{"compound": "cubic Ti", "space_group": "Fd-3m", "method": "PBEsol", "near-Fermi-level density of states (DOS, window half-width ≈ 0.2 eV) [states/eV per atom]": 1.237, "spin polarization P close to the Fermi level [%]": -30.66, "G_H [GPa]": 39.14, "modulus of elasticity (Hill average) [GPa]": 104.2, "elastic modulus C11 [GPa]": 155.0, "elastic modulus C12 [GPa]": 76.47, "measured": "Ti (P63/mmc): shear modulus 43.8 GPa (293 K, isotropic aggregate), Young's modulus 116 GPa (ultrasonic pulse-echo)"}
{"compound": "orthorhombic GaYO3", "space_group": "Imma", "method": "r2SCAN", "G_H [GPa]": 73.04, "modulus of elasticity (Hill average) [GPa]": 194.3, "Poisson's ratio (Hill)": 0.330, "polycrystalline P-wave velocity [km s⁻¹]": 6.816, "S-wave velocity of the polycrystalline material [km s⁻¹]": 3.434}